Simulation summary

[r2SCAN+D3(BJ)] Y3ScO6 (R-3): cell volume per atom = 14.0 Å³/atom
[AM05] strontium rhodium arsenide (SrRh2As2) (#139): cell volume per atom = 19.3 Å³/atom
[r2SCAN-L] RuN2 (Pnnm), +4.5% uniaxial strain along [001]: cell volume per atom = 9.4 Å³/atom
[DFT (PBEsol)] Na-Ni-Pd compound Na4Ni5Pd (#8): cell volume per atom = 17.3 Å³/atom
[r2SCAN+D3(BJ)] ordered In0.25Ga0.75Se0.875S0.125 (#156): cell volume per atom = 25.4 Å³/atom
[SevenNet-l3i5+D3(BJ) (machine-learned potential)] SO3 (P21/c), +2.25% biaxial strain in the (001) plane: cell volume per atom = 14.1 Å³/atom [lab value: unstrained SO3 (P21/c): volume = 13.78 Å³/atom (diffraction)]
[PET-OMat-S+D3(BJ) (machine-learned potential)] BaSr2ZnSi2O8 (#164), -1.5% biaxial strain in the (11-20) plane: cell volume per atom = 13.1 Å³/atom
[SCAN+rVV10] L12 TiAl3 (#221): cell volume per atom = 15.4 Å³/atom
[HSE06 hybrid DFT] L12 TiRh3, -3% uniaxial strain along [001]: cell volume per atom = 13.6 Å³/atom [lab value: unstrained TiRh3 (Pm-3m): volume = 13.96 Å³/atom (diffraction)]
[r2SCAN meta-GGA] Ba2SrO3 (Immm), -1.5% uniaxial strain along [010]: cell volume per atom = 19.8 Å³/atom
[MACE-MPA-0 (machine-learned potential)] Mg-Al compound MgAl5 (#187): cell volume per atom = 17.4 Å³/atom
[DFT (PBEsol)] Ba-Pd-Zn compound BaPdZn3 (#107): cell volume per atom = 20.7 Å³/atom
[r2SCAN meta-GGA] B4P2AsSb (Amm2), at 7.5 GPa: cell volume per atom = 13.0 Å³/atom
[HISS] A15-type V3Ge, +2.4% uniaxial strain along [110]: cell volume per atom = 13.0 Å³/atom [lab value: unstrained V3Ge (Pm-3n): volume = 13.69 Å³/atom (diffraction)]
[HSE06 hybrid DFT] Cu2SnTe3 (Imm2), +2% biaxial strain in the (010) plane: cell volume per atom = 29.8 Å³/atom
[r2SCAN meta-GGA] InGa5P5Sb (P3m1): cell volume per atom = 22.5 Å³/atom